## rhombohedral Ni₆Fe₃Si₃O₁₆ (R3m)
r²SCAN results
mean atomic volume: 10 Å3/atom

## palmierite-type Sr₃V₂O₈
r²SCANh results
mean atomic volume: 14 Å3/atom
measured: volume = 14.10 Å³/atom (diffraction)

## rhombohedral MgSiF₆ (R3̄)
r²SCAN0 results
calculated minimum direct band gap: 11.91 eV
ρ: 3.11 g/cm^3
E_compound − E_competing phases: -72 meV atom⁻¹

## monoclinic Li₈Bi₂PdO₁₀ (lithium bismuth palladium oxide) (C2/m)
HSE06 results
calculated minimum direct band gap: 2.65 eV